Simulation summary

At the PBEsol level, the (101̄0) Ba1 Bi2 Li4 surface in No. 166 (thickness t = 7.0 Å) (remark: doubtful: the gap is so narrow that the bands may be crossed or inverted) shows a computed VBM–CBM gap of 0.03 eV.
At the HSE06 level, the (101̄0) La1 Ru1 Zn1 surface in No. 189 (thickness t = 12.0 Å) shows a computed VBM–CBM gap of 0.00 eV.
According to PBEsol, the (110) Au2 Y3 Zn1 surface in No. 123 (thickness t = 10.1 Å) has a computed VBM–CBM gap of 0.00 eV.
According to HSE06, the (100) Ce1 Fe2 P2 surface in No. 139 (thickness t = 7.6 Å) has a computed VBM–CBM gap of 0.00 eV.
According to r2SCAN, the (112̄0) Ba1 Ge1 In1 surface in No. 156 (thickness t = 9.1 Å) has a computed VBM–CBM gap of 0.00 eV.
According to LDA, GeSi5 in P2/c has a computed VBM–CBM gap of 0.39 eV.
According to rev-vdW-DF2, a 2D slab of Ta1 Te6 Zr2 in No. 12 (layer count 2) has a computed VBM–CBM gap of 0.00 eV.
In the lab, bulk PbS0.5Se0.5 (alloy, Fm-3m) shows a band gap of 0.33 eV (300 K). At the HSE06 level, the (110) ordered PbS₀.₅Se₀.₅ surface in No. 141 (thickness t = 4.2 Å) shows a computed VBM–CBM gap of 2.27 eV.